According to HSE06@PBE, corundum (Al₂O₃) (under 15 GPa pressure) has a calculated E_gap of 8.70 eV. Experiment gives Al2O3 (α, R-3c) at ambient pressure a band gap of 8.8 eV (300 K).
According to DFT (PBEsol), PrCrO₃ (#221) has a calculated E_gap of 0.00 eV. In the lab, PrCrO3 (Pnma) shows a band gap of 3.2 eV (powder, diffuse reflectance).
According to DFT-LDA, Fe2Pt3PdNi2 (Pmm2) (-2.4% uniaxial strain along [001], other dimensions held) has a calculated E_gap of 0.00 eV.
According to HSE06@PBE, CdSO₄ (#216) (under 1.5 GPa pressure) has a calculated E_gap of 5.53 eV.
At the HSEsol level, NaBiTi₂O₆ (#35) (under 4 GPa pressure) shows a calculated E_gap of 3.70 eV. When Na0.5Bi0.5TiO3 (alloy, R3c) at ambient pressure is measured, the optical gap is 3.03 eV (ceramic, direct-gap Tauc plot, UV-visible Tauc plot).
At the GLLB-SC level, α-BeCl₂ (#72) (-2% equibiaxial strain in (100)) shows a calculated E_gap of 10.32 eV.
According to DFT (PBE), ordered Sn₀.₂₅Si₀.₇₅C (#215) (-0.8% [111] uniaxial strain) has a calculated E_gap of 1.74 eV.
At the rVV10 level, Pb₂BiTaO₆ (#25) shows a calculated E_gap of 1.24 eV.